## Ti₄RuCu (space group P4/mmm, no. 123)
optPBE-vdW results
energy of formation: -0.31 eV/atom

## Li3Tl (space group Fm-3m)
PBEsol results
volume: 17.9 Å³/atom
experiment: volume 18.55 Å³/atom (diffraction)